First-principles data

HSE06 hybrid DFT gives Hf2TiS3Se3 [R3, No. 146] a theoretical bandgap energy of 0.97 eV.

HSE06+D3(BJ) gives TaHfSe4 [P-3m1, No. 164] a theoretical bandgap energy of 0.00 eV.

optB88-vdW predicts that Cu2Sb-type AlMnGe ((001) in-plane biaxial strain of -2.25%) has a theoretical bandgap energy of 0.00 eV. In experiments on unstrained AlMnGe (P4/nmm), the band gap is 0 eV (metallic, no gap).

HSE12s predicts that HfZrVS6 [R3] has a theoretical bandgap energy of 0.00 eV.